TaSiC<sub>2</sub> (Pmm2, #25); PET-OMAD-S (machine-learned potential) (remark: doubtful: it includes the strain energy of another functional's geometry); E<sub>f</sub> 0.4 eV atom⁻¹
PtSi (Pm-3m, #221); PBE (remark: doubtful: it includes the strain energy of another functional's geometry); E<sub>f</sub> -0.2 eV atom⁻¹; vs lab value: PtSi (Pnma): formation enthalpy -120 kJ/mol, or -0.62 eV/atom (298.15 K)
AlSc<sub>2</sub>YN<sub>4</sub> (I-4m2, #119); PET-OMat-S+D3(BJ) (machine-learned potential); E<sub>f</sub> -1.7 eV atom⁻¹
orthorhombic HoNiAl4 (No. 63); PBE; E<sub>f</sub> -0.5 eV atom⁻¹
NbAg<sub>3</sub>S<sub>4</sub> (P-43m, #215); PET-MAD-S 1.6 (machine-learned potential); E<sub>f</sub> -0.6 eV atom⁻¹
Sn<sub>4</sub>C<sub>9</sub>Si<sub>3</sub> (P3m1, #156); r2SCAN; E<sub>f</sub> 0.9 eV atom⁻¹
TiTaAl2 (Pmmm); SevenNet-0 (machine-learned potential); E<sub>f</sub> -0.4 eV atom⁻¹
ordered BaZr<sub>0.5</sub>Ti<sub>0.5</sub>O<sub>3</sub> (Fm-3m, #225); AM05 (remark: doubtful: it includes the strain energy of another functional's geometry); E<sub>f</sub> -3.2 eV atom⁻¹
GaInSe<sub>2</sub>Te (R3m, #160); r2SCAN+D3(BJ); E<sub>f</sub> -0.5 eV atom⁻¹
MgCdZnTe3 (P3m1); WC; E<sub>f</sub> -0.5 eV atom⁻¹
In<sub>2</sub>Zn<sub>3</sub>S<sub>6</sub> (P3m1, #156); rev-vdW-DF2; E<sub>f</sub> -0.7 eV atom⁻¹
MgZnSi2O6 (R3); LDA; E<sub>f</sub> -2.8 eV atom⁻¹
WTa<sub>3</sub>Si<sub>4</sub>C<sub>8</sub> (I-4m2, #119); PBE (remark: doubtful: it includes the strain energy of another functional's geometry); E<sub>f</sub> 0.3 eV atom⁻¹
ordered Ge<sub>0.5</sub>Sn<sub>0.5</sub>O (P4/nmm, #129); rev-vdW-DF2; E<sub>f</sub> -1.3 eV atom⁻¹
CrAgTe<sub>2</sub> (P-3m1, #164); AM05 (remark: doubtful: it includes the strain energy of another functional's geometry); E<sub>f</sub> 0.0 eV atom⁻¹
CoNi2RhAl4 (Fmm2); LDA (remark: doubtful: it includes the strain energy of another functional's geometry); E<sub>f</sub> -0.8 eV atom⁻¹
ordered Ge<sub>0.4</sub>Si<sub>0.6</sub> (Imm2, #44); LAK (remark: doubtful: it includes the strain energy of another functional's geometry); E<sub>f</sub> 0.0 eV atom⁻¹
ZnHg<sub>2</sub>Se<sub>3</sub> (C2, #5); r2SCAN+D3(BJ) (remark: doubtful: it includes the strain energy of another functional's geometry); E<sub>f</sub> -0.4 eV atom⁻¹
ordered AlP<sub>0.5</sub>As<sub>0.5</sub> (P2<sub>1</sub>3, #198); PBEsol (remark: doubtful: it includes the strain energy of another functional's geometry); E<sub>f</sub> -0.4 eV atom⁻¹
ordered InP<sub>0.75</sub>As<sub>0.25</sub> (R-3m, #166); MACE-MPA-0 (machine-learned potential); E<sub>f</sub> 0.0 eV atom⁻¹
SnGeSi10 (Cm); PBE; E<sub>f</sub> 0.1 eV atom⁻¹
TlHgTe (Pnma, #62); PBEsol; E<sub>f</sub> -0.1 eV atom⁻¹
PtSSe (P3m1, #156), P3m1 ordered phase, 12% dissimilar pairs; PBE+D3(BJ); E<sub>f</sub> -0.4 eV atom⁻¹
CsCdAs3O6 (R3); PBEsol; E<sub>f</sub> -1.2 eV atom⁻¹